Computed values

LiWCl6 (R3) by r2SCAN meta-GGA => volume 24.9 Å^3/atom
W2Mo2TcN3 (P3m1) by DFT (PBEsol) => volume 11.2 Å^3/atom
Zn2PN3 (Cmc21) by DD-r2SCANH with spin-orbit coupling => calculated bandgap energy 4.76 eV [experimental value: band gap 3.8 eV (powder, 295 K, diffuse reflectance)]
LiSrBi (P63/mmc) by r2SCAN meta-GGA => magnetization M 0.00 μB/atom
NaFeS2 (I-42d) by r2SCAN meta-GGA => calculated smallest direct band-gap energy Eg,dir 1.58 eV
TmAg4Al (P63mc) by r2SCAN meta-GGA (remark: 4f levels left out) => calculated bandgap energy 0.00 eV
NdAl3C3 (P-6m2) by r2SCAN+rVV10 (remark: 4f levels left out) => calculated smallest direct band-gap energy Eg,dir 1.08 eV
Th2Cd (I4/mcm) by r2SCAN+rVV10 => magnetization M 0.00 μB/atom